Simulation summary

At the r²SCAN+D3(BJ) level, an O(i)^{×} center in Sc6AsP2Sb3 (#12) (36-atom host supercell) shows a density of states within about 0.4 eV of the Fermi level of 0.229 states/eV per atom. According to PBEsol, a neutral Ge-on-Hg antisite in HgGeF6 (R-3) (32-atom cell, from the pure elements) has a defect formation energy of -1.77 eV. According to HSE06, a sheet of Li2OsCl6 (R-3) (2 layers) has an ionization energy of 7.13 eV. At the r2SCAN level, a Va(Sc)^{×} center in Sc2Co2Si (#12) (35-atom host supercell) shows a density of states within about 0.4 eV of the Fermi level of 0.833 states/eV per atom. As measured, Ag3O4 (P21/c) has a volume of 12.84 Å³/atom (diffraction). According to MACE-MPA-0 (machine-learned potential), Ag3O4 (#14) has a volume of 13.7 Å³/atom. According to PBEsol, CaYPt2 (#38) (remark: without LO-TO splitting) has a top optical phonon of 213 cm-1. At the r2SCAN level, a Pt(Os) center in ThOs2 (#227) (on 1 of 16 sublattice sites) shows a lattice constant a of 7.702 Å, a mean distance from the doped site to its 6 nearest neighbours of 2.767 Å and a change in volume per atom of 0.241 %. At the PBEsol level, Co3Pt2Al (P4/mmm) shows a transverse speed of sound in a polycrystal of 2.853 km/s and an elastic Debye temperature of 410.2 K. At the PET-OMAD-S (machine-learned potential) level, a Te(i)^{×} center in Ge2STe (#9) (32 atoms per supercell, pure elements as reference) shows a defect formation energy of 1.49 eV. According to BEEF-vdW, ZrAu2(100) surface (#139) (8.9 Å thin film) (remark: doubtful: it includes the strain energy of another functional's geometry) has a surface energy of 1.74 J/m2. At the GAM level, Ag5Cu4(10-10) surface (#164) (9.6 Å thin film) shows a computed band gap of 0.00 eV. At the vdW-DF2 level, an O(i)^{×} center in K2CdN12 (#12) (45-atom host supercell) shows a net spin moment of the cell of 2 μB and a largest spin moment on one atom of 0.823 μB. According to HISS+SOC, TaNb2VC2(11-20) surface (#156) (6.1 Å thin film) has a computed band gap of 0.00 eV. According to HSE06, a Rh(Y) center in M-YTaO4 (on 1 of 4 sublattice sites) has a lattice constant a of 6.923 Å, a lattice constant b of 10.94 Å, a lattice constant c of 4.975 Å, a mean distance from the doped site to its 8 nearest neighbours of 2.364 Å and a change in volume per atom of -2.194 %. At the TM level, Ti2MoCoIr2Si3 (#38) (remark: doubtful: it includes the strain energy of another functional's geometry) shows an energy of mixing from Ti2MoCo3Si3 and Ti2MoIr3Si3 in the Amm2 structure of -2.453 meV/atom. At the r²SCAN+rVV10+SOC level, Ca2Pd3(100) surface (#127) (3.5 Å thin film) (remark: doubtful: it includes the strain energy of another functional's geometry) shows a surface energy of 1.15 J/m2. According to r²SCAN+rVV10+SOC, a Va(S)^{×} center in ScPd5S (#123) (28-atom host supercell) has a density of states within about 0.4 eV of the Fermi level of 0.348 states/eV per atom. At the HSE06 level, RbLiBr2(100) surface (#71) (10.7 Å thin film) shows an ionization energy of 6.67 eV. At the CHGNet 0.3.0 (machine-learned potential) level, ZnCdO2 (Cm) shows a volume of 14.5 Å³/atom. According to LDA, Ta2Mo4BC3 (Amm2) has a density of states within about 0.4 eV of the Fermi level of 0.550 states/eV per atom. At the SevenNet-l3i5 (machine-learned potential) level, TlHgInBrCl5 (#1) shows a bulk modulus of 11 GPa. At the PBEsol+U level, an In(Cu) center in CuBC4N4 (#215) (on 1 of 4 sublattice sites) (remark: doubtful: the result may have an error that comes from the set-up or the analysis) shows a largest spin moment on one atom of 0.117 μB. At the PBEsol level, YPt2Pd3(0001) surface (#166) (14.0 Å thin film) shows a surface energy of 1.62 J/m2. According to PBEsol, Ti3MoRh2 (#123) has a bulk modulus of 201 GPa. Experimentally, undoped Cu2ZnSnSe4 (tetragonal, I-4) has a band gap of 1.0 eV. According to HSE06, Ir substituting for Cu (site 1 of 2) in kesterite Cu2ZnSnSe4 (I-4) (1 in 10) has a computed widest gap near the Fermi level of 0.238 eV and a computed gap between filled and empty levels of 0.185 eV. According to r2SCAN, Fr2Cs2CuBr3 (#65) has a bulk modulus of 10 GPa. According to r2SCAN, a (0001)-cut slab of Ga2PAs (approximately 13 Å thick) has a work function of 4.27 eV. At the r²SCAN+rVV10 level, CaNi2P4 (#70) (remark: doubtful: it includes the strain energy of another functional's geometry) shows an energy of formation of -0.70 eV/atom. According to HSE06, a Va(Ga)^{×} center (next to 2 Ga and 8 Nb) in Nb10Ga3Sn3 (#1) (32 atoms per supercell, pure elements as reference) (remark: doubtful: it includes the strain energy of another functional's geometry) has a defect formation energy of 3.53 eV. According to HSE06, a (0001) film of Co (about 15 Å thick) has a net moment of 1.97 μB/atom. According to PBEsol, CuGeAsSe(11-20) surface (#160) (7.9 Å thin film) has an electron affinity of 4.80 eV. At the HISS level, Sr5N2S2(010) surface (#12) (7.3 Å thin film) shows a computed band gap of 1.65 eV.